PbCd2S3 [Imm2] (+1.5% uniaxial strain along [001]) was studied in PBEsol, where its strain energy Es equals 0.300 meV per atom and its uniaxial stress (+ tensile, − compressive) equals 0.238 GPa.
Within HSE06, NiHf2La [#123] is found to have a theoretical band gap of 0.00 eV.
2H-tungsten diselenide was studied in r2SCAN+D3(BJ), where its min. optical phonon freq. at Γ (imag. as negative) equals 22.43 cm^-1.
Within PBEsol, ZnSb2 [Pna21] (remark: without LO-TO splitting) is found to have a maximum zone-center phonon frequency (no LO-TO splitting) of 214 cm^-1.
Within HSE06, Mo3TiB4 [#25] (lattice fixed to that of TiNb3B4) is found to have a theoretical band gap of 0.00 eV.
Within WC, Sr2LiAsO [#123] is found to have a min. optical phonon freq. at Γ (imag. as negative) of 77.02 cm^-1.
Within PET-MAD-S 1.6 (machine-learned potential), AgFr2SbBr2Cl4 [#139] (remark: without LO-TO splitting) is found to have a maximum zone-center phonon frequency (no LO-TO splitting) of 244 cm^-1.
SnCdMgS3 [#156] ((11-20) plane strained biaxially by -0.5%) was studied in PBEsol (remark: without LO-TO splitting), where its maximum zone-center phonon frequency (no LO-TO splitting) equals 291 cm^-1.
Within PBEsol, NaCl-type indium monotelluride ((111) plane strained biaxially by +2.4%) is found to have a V/N of 29.8 A^3/atom. Experimentally, unstrained InTe (Fm-3m) has a volume of 29.22 Å³/atom (diffraction).
Ag4TiY [#65] was studied in PBEsol, where its incompressibility equals 105 GPa.
Within N12, KRb2CsH4 [#123] ((001) plane strained biaxially by -3%) is found to have a min. optical phonon freq. at Γ (imag. as negative) of 28.20 cm^-1.
Within DD-PBE0, SiSbH [#156] is found to have a theoretical band gap of 1.95 eV.
Within HSE06, YInO2 [#194] (lattice fixed to that of InBiO2) is found to have a density of states within about 0.2 eV of the Fermi energy of 0.144 states/eV per atom.
Within r2SCAN+D3(BJ), YLaK2O4 [#10] (shear strain of +1.12% between the [010] and [001] directions) (remark: without LO-TO splitting) is found to have a maximum zone-center phonon frequency (no LO-TO splitting) of 492 cm^-1.
ordered YTe0.5Se0.5 [#160] was studied in BEEF-vdW, where its density of states within about 0.2 eV of the Fermi energy equals 0.217 states/eV per atom.
Within PET-OMAD-S (machine-learned potential), ordered In0.2Ga0.8P [#82] is found to have a stiffness matrix element C44 of 52.38 GPa, a νH of 0.275, a theoretical Vickers hardness (Hv, empirical model) of 6.026 GPa, an aggregate compressional wave velocity VP of 5.457 km s⁻¹, a polycrystalline shear wave velocity of 3.038 km s⁻¹ and a Debye characteristic temperature from elastic data of 364.7 K.
Within LDA+SOC, Sn4Ni [#69] is found to have a theoretical band gap of 0.00 eV.
Within N12, In2SnAu [#6] is found to have a V/N of 24.3 A^3/atom.
Within rSCAN, dizirconium carbide [#162] is found to have a density of states within about 0.2 eV of the Fermi energy of 0.962 states/eV per atom.
Within BEEF-vdW, PtIn6 [P4/mmm] (remark: doubtful) is found to have a density of states within about 0.2 eV of the Fermi energy of 0.542 states/eV per atom.
Within PBEsol+D3(BJ), Zn3CuAgLu [#38] is found to have a density of states within about 0.4 eV of the Fermi energy of 0.414 states/eV per atom.
Within AK13, Al3GaInN5 [#160] is found to have an electron band mass of 0.33 m_0.
ordered W0.5Mo0.5Rh [#139] was studied in PBEsol, where its electron-phonon resistivity at 300 K equals 6.6 μΩ·cm.
RbSe [#71] was studied in DD-PBE0, where its theoretical band gap equals 3.32 eV.
Cd4Mg2Se3STe2 [#1] was studied in PBE0 (remark: doubtful: it includes the strain energy of another functional's geometry), where its mixing enthalpy with respect to Imm2 MgCd2S2Te and Imm2 MgCd2Se2Te equals 1.427 meV per atom.
Ga3NPSb [#1] was studied in PBEsol, where its V/N equals 18.9 A^3/atom.
Within HSE06, Zn4CsP2As [#123] is found to have a theoretical lowest direct bandgap of 0.939 eV.
BeZnS2 [P-4m2] (-3% biaxial strain in the (001) plane) was studied in WC, where its strain energy Es equals 12.71 meV per atom and its average of the two in-plane principal stresses (tension taken as positive) equals -4.117 GPa.
Within LDA, RbCsHOI [#8] is found to have an average electronic part of the relative permittivity of 2.862 and a mean long-wavelength refractive index of 1.692.
Pd2Mg3Sr [#191] was studied in PET-OMat-S (machine-learned potential), where its V/N equals 22.4 A^3/atom.
Ga2InSbN4 [#160] was studied in PBEsol, where its V/N equals 13.8 A^3/atom.
TaAsO5 [#129] (-1.2% [110] uniaxial strain) was studied in PET-OMAD-S (machine-learned potential), where its V/N equals 12.9 A^3/atom.